Calculated properties

## Ga2Si2O7 [C2/c], temperature: 300, grain: 20
Boltzmann equation in the hybrid HSE06 results
orientationally averaged κ_ph at T = 300 K from the BTE with HSE06 force constants: 13.23 W m⁻¹ K⁻¹
average phonon linewidth-to-frequency ratio at 300 K from the Boltzmann transport equation with HSE06: 1.20 %
wave-like tunneling fraction of κ_L at 300 K from the Boltzmann transport equation with HSE06: 2.89 %
isotropically averaged κ_ph for 20 nm grains at 300 K at the HSE06 level: 3.59 W m⁻¹ K⁻¹

## chalcopyrite CdSiP2
r²SCAN results
κ_ph,a (300 K, r2SCAN BTE): 13.09 W m⁻¹ K⁻¹
κ_L along b at 300 K (r2SCAN, phonon BTE): 13.09 W m⁻¹ K⁻¹
κ_L along c at 300 K (r2SCAN-BTE): 12.00 W m⁻¹ K⁻¹
phonon mean-free-path at a normalised accumulated thermal conductivity of 0.5 at 300 K (Peierls–Boltzmann equation, r²SCAN): 390.6 nm
Tr(κ_L)/3 of the isotopically pure material at 300 K (BTE, r2SCAN functional): 13.06 W m⁻¹ K⁻¹
Γ_4ph/Γ_total of heat-carrying phonons at 300 K (r2SCAN, BTE): 11.8 %
lab value: thermal conductivity = 13.6 W/(m K) (chalcopyrite, single crystal), thermal conductivity = 13.6 W/(m K) (295 K)

## CoB [Pnma]
GGA-PBEsol results
formation enthalpy: -0.5 eV per atom

## HoFeC2 [Amm2]
GGA-PBEsol results
remark: 4f moments left out
largest atom-resolved magnetic moment: 0.74 μB
J_s: 0.21 T
absolute spin polarisation at the Fermi level: 25 %
E(lowest non-FM order) − E(FM): 13 meV per magnetic atom